With DFT-HSE06, we obtain for a Hf dopant on a Ga site in wolframite-type gallium tantalate (25% Hf) a computed width of the largest electronic gap close to EF of 4.701 eV and a computed E_LUMO − E_HOMO of 0.000 eV. As measured, undoped GaTaO4 (P2/c) has a band gap of 4.61 eV (powder, diffuse reflectance). With vdW-DF2, we obtain for 2H delafossite silver aluminate a computed width of the largest electronic gap close to EF of 1.707 eV and a computed E_LUMO − E_HOMO of 1.707 eV. Experimentally, AgAlO2 (β, cristobalite type) has a band gap of 2.95 eV. With DFT-r2SCAN, we obtain for Cd substituting for Zn (site 1 of 3) in Zn3BPO7 [Cm] (1 in 12) (remark: doubtful: the cell isn't fully relaxed) a computed width of the largest electronic gap close to EF of 3.820 eV and a computed E_LUMO − E_HOMO of 3.820 eV. With evGW0@r2SCAN, we obtain for IrN2 [P21/c] a computed width of the largest electronic gap close to EF of 0.932 eV and a computed E_LUMO − E_HOMO of 0.932 eV. With DFT-HSE06, we obtain for an As dopant on a Se site (site 2 of 4) in TlSbSe2 [P1] (1 in 24) a computed width of the largest electronic gap close to EF of 0.474 eV, a computed E_LUMO − E_HOMO of 0.452 eV, a net μ_spin per cell of 1 μB and a maximum site-projected spin moment of 0.423 μB. When undoped TlSbSe2 (monoclinic, P21) is measured, the band gap is 0.82 eV (single crystal). Calculations on Cs2NH5 [Cm] with DFT-HSE06 yield a computed width of the largest electronic gap close to EF of 3.930 eV and a computed E_LUMO − E_HOMO of 3.930 eV. With DFT-HSE06, we obtain for Cu2HfSe2Te [P-1] a computed width of the largest electronic gap close to EF of 0.873 eV and a computed E_LUMO − E_HOMO of 0.873 eV. Calculations on BiSb5Se3Te6 [P3m1] with CAM-B3LYP yield a computed width of the largest electronic gap close to EF of 2.842 eV and a computed E_LUMO − E_HOMO of 2.842 eV. Calculations on a neutral Se monovacancy (site 2 of 7) in HfSn3SSe7 [P3m1] (36-atom cell) with rev-vdW-DF2 yield a computed width of the largest electronic gap close to EF of 0.344 eV and a computed E_LUMO − E_HOMO of 0.000 eV. With DD-r2SCANH, we obtain for a neutral O vacancy (2-fold site) in Rb3NaRu2O8 [P-3m1] (42-atom cell) a computed width of the largest electronic gap close to EF of 4.042 eV, a computed E_LUMO − E_HOMO of 4.042 eV, a net μ_spin per cell of 12 μB and a maximum site-projected spin moment of 1.360 μB. With DFT-HSE06, we obtain for a neutral H monovacancy in K2NaCrH6 [Fm-3m] (30-atom cell) a computed width of the largest electronic gap close to EF of 1.848 eV, a computed E_LUMO − E_HOMO of 1.848 eV, a net μ_spin per cell of 10 μB and a maximum site-projected spin moment of 3.476 μB. With DD-RSH-CAM, we obtain for S substituting for N (3-fold site) in SrN6 [Fddd] (1 in 36) a computed width of the largest electronic gap close to EF of 5.003 eV, a computed E_LUMO − E_HOMO of 5.003 eV, a net μ_spin per cell of 1 μB and a maximum site-projected spin moment of 0.230 μB. With DSH, we obtain for a Ce dopant on a Hf site in HfO2 (hafnium oxide) [P42/nmc] (1 in 8) a computed width of the largest electronic gap close to EF of 6.015 eV and a computed E_LUMO − E_HOMO of 6.015 eV. When undoped HfO2 (phase not stated) is measured, the band gap is 5.68 eV (approximate value). Calculations on ordered Mg0.25Cd0.75S0.5Se0.5 [R3m] with PBEsol+D3 yield a computed width of the largest electronic gap close to EF of 0.933 eV and a computed E_LUMO − E_HOMO of 0.933 eV. With DD-PBE0, we obtain for H substituting for O (5-fold site) in Sr3SiO5 [P4/ncc] (1 in 20) a computed width of the largest electronic gap close to EF of 4.488 eV, a computed E_LUMO − E_HOMO of 1.681 eV, a net μ_spin per cell of 1 μB and a maximum site-projected spin moment of 0.072 μB. Calculations on a Cl dopant on a P site in chalcopyrite cadmium germanium phosphide [I-42d] (1 in 16) with DFT (LDA) yield a computed width of the largest electronic gap close to EF of 0.483 eV and a computed E_LUMO − E_HOMO of 0.483 eV. Experiment gives CdGeP2 (chalcopyrite, I-42d) a band gap of 1.72 eV (300 K, direct, undoped). Calculations on a Rh dopant on a Si site in CdI2-type silicon disulfide (1 in 9) with DFT (LDA) yield a computed width of the largest electronic gap close to EF of 1.337 eV and a computed E_LUMO − E_HOMO of 0.000 eV. With DFT-HSE06, we obtain for an Al dopant on a Sn site in Sr2CaSnTe4 [P2/m] (1 in 4) a computed width of the largest electronic gap close to EF of 0.737 eV, a computed E_LUMO − E_HOMO of 0.473 eV, a net μ_spin per cell of 1 μB and a maximum site-projected spin moment of 0.369 μB. With M08-HX, we obtain for a Zn dopant on a Hg site in HgCN2 (mercury(II) cyanamide) [P21/c] (12.5% Zn) a computed width of the largest electronic gap close to EF of 5.541 eV and a computed E_LUMO − E_HOMO of 5.541 eV. Calculations on ordered Cs0.5Rb0.5NaS [P4mm] with DFT (LDA) yield a computed width of the largest electronic gap close to EF of 2.089 eV and a computed E_LUMO − E_HOMO of 2.089 eV. With revPBE0, we obtain for a H dopant on an O site (site 1 of 6) in Y4Zr3O12 [P-1] (1 in 24) a computed width of the largest electronic gap close to EF of 4.091 eV, a computed E_LUMO − E_HOMO of 2.249 eV, a net μ_spin per cell of 1 μB and a maximum site-projected spin moment of 0.228 μB. Calculations on a neutral N monovacancy in RbVN2 [Fd-3m] (32-atom cell) with DFT-PBEsol yield a computed width of the largest electronic gap close to EF of 0.626 eV and a computed E_LUMO − E_HOMO of 0.000 eV. Calculations on a Rh dopant on a Sn site in cubic tin dioxide [Pa-3] (1 in 16) with DFT-HSE06 (remark: doubtful) yield a computed width of the largest electronic gap close to EF of 1.802 eV. When undoped SnO2 (tetragonal) is measured, the band gap is 3.6 eV (bulk value). Calculations on a neutral Zn-on-Cd antisite in ordered Cd0.8Zn0.2Te [I-4] (30-atom cell) with DD-PBE0+SOC yield a computed width of the largest electronic gap close to EF of 1.304 eV and a computed E_LUMO − E_HOMO of 1.304 eV. In experiments on Cd0.8Zn0.2Te (alloy, F-43m), the optical gap is 1.57 eV (300 K, transmission cut-on energy, optical transmission).